First-principles data

Within r2SCAN0, AsSeCl (P3m1) is found to have a calculated bandgap energy of 2.36 eV. TaPt5 (Cmmm) was studied in DFT (r2SCAN), where its frequency of the lowest Γ-point optical mode (negative values denote imaginary frequencies) equals 91.32 cm⁻¹. W2O2I3Br5 (P1) was studied in hybrid DFT (HSE06) (remark: doubtful: it includes the strain energy of another functional's geometry), where its ΔH_mix relative to WOBr4 (I4) and WOI4 (I4) equals 4.218 meV/atom. A15 Nb3Ir was studied in DFT (r2SCAN), where its atomic volume equals 17.1 Å³ per atom. In the lab, it shows a volume of 16.89 Å³/atom (diffraction). Within DD-RSH-CAM, gamma-InSe (R3m) (+2.25% shear strain between [1-100] and [11-20]) is found to have a calculated bandgap energy of 1.49 eV. As measured, unstrained InSe (rhombohedral, R3m) has a band gap of 1.32 eV (indirect). Cs2Rb2Au2AsP (Pm) was studied in DFT (r2SCAN), where its harmonic average of the effective mass of holes over crystal directions equals 1.469 m_e, its maximum phonon frequency at Γ (simulation cell) equals 292.2 cm⁻¹ and its ΔH_mix relative to CsRbAuP (Ama2) and CsRbAuAs (Ama2) equals -0.171 meV/atom. Within PET-OMAD-S (machine-learned potential), Ca3ZnO4 (Pm-3m) is found to have a bulk modulus B0 of 120 GPa. AlHfBi (P4/nmm) was studied in hybrid DFT (HSE06), where its frequency of the lowest Γ-point optical mode (negative values denote imaginary frequencies) equals 48.13 cm⁻¹. Within r2SCAN+D3(BJ), Hf3TaS6Te2 (C2/m) is found to have a density of 6.743 g/cm³, an average nearest-neighbor distance of 2.553 Å, a unit-cell parameter a of 12.56 Å, a b of 7.245 Å, a lattice parameter c of 6.299 Å and a lattice angle β of the conventional cell of 90.24 degrees. Within hybrid DFT (HSE06), MgNiO2 (P4/mmm) is found to have an atomic volume of 9.2 Å³ per atom. GaTaO4 (Cmmm) was studied in SG4, where its harmonic average of the effective mass of holes over crystal directions equals 1.769 m_e, its polycrystalline shear modulus in the Voigt-Reuss-Hill approximation equals 99.95 GPa, its Young's modulus (Voigt–Reuss–Hill average) equals 257.7 GPa, its νH equals 0.289 and its longitudinal sound velocity vl (polycrystalline) equals 6.506 km/s. Within optB88-vdW, WPt2S6 (C2/m) (remark: doubtful: it includes the strain energy of another functional's geometry) is found to have a ΔEf of -0.44 eV per atom. Within hybrid DFT (HSE06), Y2Ga (I4/mmm) is found to have an atomic volume of 26.7 Å³ per atom. double perovskite Ba2InTaO6 was studied in DFT (PBEsol), where its calculated direct band gap equals 4.363 eV. InGa4As2Sb3 (Imm2) (-1% biaxial strain in the (001) plane) was studied in hybrid DFT (HSE06), where its calculated direct band gap equals 0.454 eV, its E(ε) − E(0) equals 1.664 meV/atom and its ⟨σ∥⟩ (tension positive) equals -0.982 GPa. Within DFT (PBEsol), Ga4AlN5 (R3m) is found to have a ΔEf of -0.75 eV per atom. Within DFT (r2SCAN), LaZrNi2 (Amm2) is found to have a density of states within about 0.2 eV of the Fermi energy of 0.770 states/eV per atom, a mean Fermi speed of 3.495 10⁵ m/s, a free-carrier plasma energy averaged over all directions of 3.993 eV and a ⟨ρλ⟩ (orientational average) of 12.43 10⁻¹⁶ Ω m². Within DFT (r2SCAN), Pd6Au2Zn3Cd (I4mm) is found to have a ΔEf of -0.43 eV per atom. Within HSE06+D3(BJ), InSc3SeTe5 (R3m) is found to have a calculated bandgap energy of 0.83 eV. Cu2ZnGeTe3S (Cm) was studied in SevenNet-0 (machine-learned potential), where its atomic volume equals 25.6 Å³ per atom. Within SG4, CaRh2GaGe (I4mm) is found to have a density of states within about 0.2 eV of the Fermi energy of 0.414 states/eV per atom. Within DFT (PBEsol), K3NaSe2 (P-4m2) is found to have an ε(0) of 7.6. hexagonal close-packed Al (+3.6% shear strain between [1-100] and [0001]) was studied in hybrid DFT (HSE06), where its frequency of the lowest Γ-point optical mode (negative values denote imaginary frequencies) equals 137.9 cm⁻¹. Within DFT (r2SCAN), BaZnIn3 (I4mm) is found to have a density of states within about 0.2 eV of the Fermi energy of 0.341 states/eV per atom. Ruddlesden-Popper Ba2ZrO4 (I4/mmm) (at 9 GPa) was studied in r2SCAN+D3(BJ), where its frequency of the lowest Γ-point optical mode (negative values denote imaginary frequencies) equals 101.5 cm⁻¹, its average high-frequency dielectric constant equals 4.228, its isotropically averaged refractive index n(λ → ∞) equals 2.056 and its extraordinary minus ordinary refractive index equals 0.044. SrCa2Au (P4mm) was studied in PET-OMat-S (machine-learned potential), where its ΔEf equals -0.40 eV per atom. Within DFT (r2SCAN), Zr2TaNbGe2 (Immm) (remark: without LO-TO splitting) is found to have a highest-frequency Γ mode without LO–TO splitting of 271 cm⁻¹. B19 TiPt (Pmma) (-1% biaxial strain in the (001) plane) was studied in hybrid DFT (HSE06), where its density of states within about 0.2 eV of the Fermi energy equals 0.660 states/eV per atom, its mean Fermi speed equals 4.527 10⁵ m/s, its E(ε) − E(0) equals 4.388 meV/atom and its ⟨σ∥⟩ (tension positive) equals -4.693 GPa. KAlSeTe (I2_12_12_1) was studied in mBEEF, where its calculated bandgap energy equals 3.40 eV. MgCdSTe (Pmm2) (-4.5% biaxial strain in the (001) plane, other dimensions held) was studied in DFT (r2SCAN), where its average nearest-neighbor distance equals 2.502 Å, its shortest Te–X distance (X in the first shell) equals 2.677 Å and its longest center-to-vertex distance in the Te coordination polyhedron equals 2.722 Å. MgIr2Ga (P4/mmm) (+1.5% biaxial strain in the (100) plane, other dimensions held) was studied in hybrid DFT (HSE06), where its calculated bandgap energy equals 0.00 eV. VRh3 (R-3m) was studied in MACE-MPA-0 (machine-learned potential), where its atomic volume equals 13.9 Å³ per atom. In the lab, VRh3 (Pm-3m) shows a volume of 13.66 Å³/atom (diffraction).